DFT (LDA) run on BaNiCu2 (R-3m, #166) (remark: doubtful: it includes the strain energy of another functional's geometry) finished: formation energy = 0.0 eV/atom
DFT-HSE06 run on NaSnBr3 (P21) finished: calculated band gap = 3.0 eV
PET-OMat-S (machine-learned potential) run on L10 PtFe (P4/mmm, #123) (remark: not the ground state) finished: volume = 14 Å³/atom; vs experimental value: volume = 13.70 Å³/atom (diffraction)
HSE12s+SOC run on Ti2Ir3Ru3 (P-3m1, #164) finished: density of states within about 0.4 eV of the Fermi level = 0.635 states/eV per atom
DFT-r2SCAN run on SbGa3S4Te2 (Cm, #8) finished: hole mass (harmonic mean over directions) = 0.718 m_e
DFT-r2SCAN run on NdAlSi2 (P-3m1) finished: volume = 21 Å³/atom
PET-OMat-S (machine-learned potential) run on Ti5TaSiC3 (P3m1, #156) (remark: without LO-TO splitting) finished: highest zone-center phonon frequency = 665 cm-1
PET-OMat-S (machine-learned potential) run on Ge2Si5 (R3m, #160) finished: volume = 21 Å³/atom